compound; symmetry; case; method; remark; volume [Å³/atom]; observed
InMgSb; R3m; -2.4% biaxial strain in the (0001) plane; GGA-PBEsol; -; 26.4; -
In2AlPAs2; Pm; -; MACE-MPA-0 (machine-learned potential); -; 26.3; -
C5H6N2S5; P-1; -; rVV10; -; 13.8; -
Mg2Ni3O8; C2/m; -; PET-OMat-S+D3(BJ) (machine-learned potential); -; 9.6; -
Cd6Si2NF; Fm-3m; -; PBEsol+U; -; 19.1; -
TaZnAl2; I4/mmm; -; HSE12s; -; 15.8; -
Pt5Cu; P-6m2; -; PET-OMat-S (machine-learned potential); -; 15.1; -
Pd3Sb4; C2/m; at 7.5 GPa; GGA-PBEsol; -; 19.8; -
Al3B3N3SbP2; P31m; +1.5% biaxial strain in the (0001) plane; PET-OMat-S (machine-learned potential); -; 12.9; -
Mn2HfWO8; Cmmm; -; MACE-MPA-0 (machine-learned potential); -; 12.0; -
GaAlN2; P3m1; P3m1 order with 38% unlike pairs; PET-OMAD-S (machine-learned potential); -; 10.9; -
MAX-phase Ti2GaN; -; +0.8% uniaxial strain along [1-100]; HSE; -; 12.8; -
BiSbTe3; R3m; -; GGA-PBEsol; doubtful: it relaxed to a cell whose proportions differ from the given one's by over 8%; 31.3; -
HfSn2S2Se4; Cm; -; rev-vdW-DF2; -; 25.1; -
SrAlO3; Pm-3m; -; GGA-PBEsol; -; 10.9; -
CTe2; P42/mnm; at 0.5 GPa; r2SCAN+D3(BJ); -; 34.4; -
Hg5Se4Te; P3m1; -1% uniaxial strain along [0001]; PET-OMAD-S (machine-learned potential); -; 29.8; -
YbBiO2; R-3m; -; MACE-MPA-0 (machine-learned potential); -; 18.2; -
COS; R3m; -; MACE-MPA-0+D3(BJ) (machine-learned potential); -; 23.2; -
Zr2InN; P63/mmc; -; r2SCAN+SOC; -; 17.5; -
1T-NbTe2; -; -; vdW-DF3-opt2; -; 26.6; NbTe2 (C2/m): volume = 26.20 Å³/atom (diffraction)
FrAgCu2S2; C2/m; -; BEEF-vdW; -; 31.8; -
CaZnTi4O8; Amm2; -; GGA-PBEsol; -; 10.1; -
ordered Ta0.1Nb0.9; P4/mmm; +1% biaxial strain in the (001) plane; GGA-PBEsol; -; 17.6; -
ordered Mg0.25Zn0.75Se; P-43m; -; PET-MAD-S 1.6+D3(BJ) (machine-learned potential); -; 23.2; -
CuMnO2; P-1; +2% uniaxial strain along [100]; HSE; -; 11.8; unstrained CuMnO2 (C2/m): volume = 11.38 Å³/atom (diffraction)
Sr4Mg4Ga3Sn; Pm; -; PET-OMAD-S (machine-learned potential); -; 27.2; -
fcc NpH2; -; -; r²SCAN; not the ground state; 11.9; -
TaSi; Cmmm; -; optB88-vdW; -; 16.0; -
TaNb2MoC4; P1; Cm order; r²SCAN; -; 11.0; -
Na2GaH5; P4/mmm; -; r2SCAN0; -; 12.1; -
Mg3La3RuPd2; P-62m; -; r²SCAN; -; 23.6; -